Cd₂ZnSe₃ (cadmium zinc selenide) in P31m, no. 157 / HISS / computed band gap: 2.10 eV [observed: Cd2ZnSe3 (alloy, P63mc): band gap 1.99 eV (295 K, photoluminescence)]